Simulation summary

Crystal & Symmetry & Case & Functional & Remark & Result & experiment \\
\hline
Sr2CuCrF10 & P-1 & - & DFT (r2SCAN) & - & total magnetic moment per atom 0.19 μ_B/atom & - \\
SnGe & P63mc & - & LAK & - & calculated bandgap 0.00 eV & - \\
Ag2BiSbS4 & C2/m & - & DFT-PBEsol & - & formation enthalpy -0.23 eV atom⁻¹ & - \\
Cs2Pb2Cl3Br3 & Pmm2 & - & SevenNet-l3i5 (machine-learned potential) & - & atomic volume 40.7 A^3/atom & - \\
TiOsSb & P31m & - & AM05 & - & average DOS within approximately ±0.2 eV of the Fermi level 0.572 states/eV per atom & - \\
Ta2O5 & Cmmm & +1% (100) biaxial strain, out-of-plane dimension fixed & PET-MAD-S 1.6+D3(BJ) (machine-learned potential) & - & strain energy 4.758 meV atom⁻¹; mean in-plane normal stress in the tension-positive convention 5.413 GPa & - \\
MnNiAsBr & P3m1 & at a pressure of 4 GPa & DFT-PBEsol & - & a 3.492 angstrom; unit-cell parameter c 6.044 angstrom; crystallographic density Dx 6.985 g/cm3; average nearest-neighbor distance 2.437 angstrom; shortest Ni–neighbor distance in the first coordination shell 2.330 angstrom; maximum distance from Ni to its first-shell neighbors 2.692 angstrom & - \\
Ta2Nb3P5 & Immm & - & DFT-PBE & - & average DOS within approximately ±0.2 eV of the Fermi level 0.653 states/eV per atom & - \\
rock-salt ZrN & - & uniaxial strain ∥ [001]: +1% & DFT (r2SCAN) & - & atomic volume 12.1 A^3/atom & unstrained ZrN (Fm-3m): volume 11.99 Å³/atom (diffraction) \\
Ni3GeSi2 & Pm & -1% uniaxial strain along [001] & DFT (r2SCAN) & - & maximum distance from Ni to its first-shell neighbors 2.749 angstrom; average transverse strain 0.401 % & - \\
cubic BaZrO3 & Pm-3m & - & DFT (r2SCAN) & doubtful & harmonic average of the effective mass of holes over crystal directions 1.270 m_e & - \\
IrPdGe & P4/nmm & - & DFT (r2SCAN) & - & a 3.889 angstrom; unit-cell parameter c 6.261 angstrom; crystallographic density Dx 13.02 g/cm3; average nearest-neighbor distance 2.415 angstrom & - \\
NiAl & Amm2 & initial symmetry Pm & DFT (r2SCAN) & doubtful: it includes the strain energy of another functional's geometry & formation enthalpy -0.46 eV atom⁻¹ & NiAl (B2, Pm-3m): formation enthalpy -120 kJ/mol \\
TiGeSiO6 & P2 & -2% uniaxial strain along [010] & DFT (r2SCAN) & - & atomic volume 16.6 A^3/atom & - \\
wurtzite BeTe & - & biaxially strained by +1.5% in the (0001) plane & DFT-PBE & - & atomic volume 23.3 A^3/atom & - \\
Mg2TlGa & F-43m & - & PET-OMat-S (machine-learned potential) & - & lowest zone-center optical phonon frequency (negative if imaginary) 80.80 cm^-1 & - \\
β-InSe & P63/mmc & at a pressure of 1 GPa & PBE+D3(BJ) & - & lowest zone-center optical phonon frequency (negative if imaginary) 21.04 cm^-1 & - \\
AlIn5As6 & Cm & +1% uniaxial strain along [010] & DFT-PBEsol & - & atomic volume 27.2 A^3/atom & - \\
GeIn2S2Te2 & I-4m2 & - & DFT-PBEsol & - & atomic volume 25.9 A^3/atom & - \\
ThRh2Si2 & I4/mmm & +2.4% (100) biaxial strain, out-of-plane dimension fixed & DFT (r2SCAN) & - & average DOS within approximately ±0.2 eV of the Fermi level 0.539 states/eV per atom; strain energy 23.03 meV atom⁻¹; mean in-plane normal stress in the tension-positive convention 8.399 GPa & - \\
CdZnTiSe4 & I-4 & biaxially strained by -3% in the (001) plane & PET-OMAD-S (machine-learned potential) & - & strain energy 8.261 meV atom⁻¹; mean in-plane normal stress in the tension-positive convention -1.784 GPa & - \\
CoMoS2Se2 & - & atomically thin sheet & hybrid DFT (HSE06) & - & total magnetic moment per atom 0.17 μ_B/atom & - \\
SnGeSe4 & - & sheet, +1.2% biaxial strain in its plane & DFT-PBEsol & - & lowest zone-center optical phonon frequency (negative if imaginary) 64.73 cm^-1 & - \\
Y5Al3N8 & C2/m & - & DFT-PBEsol & doubtful: this method may have relaxed the cell to another structure than the given one & atomic volume 12.2 A^3/atom & - \\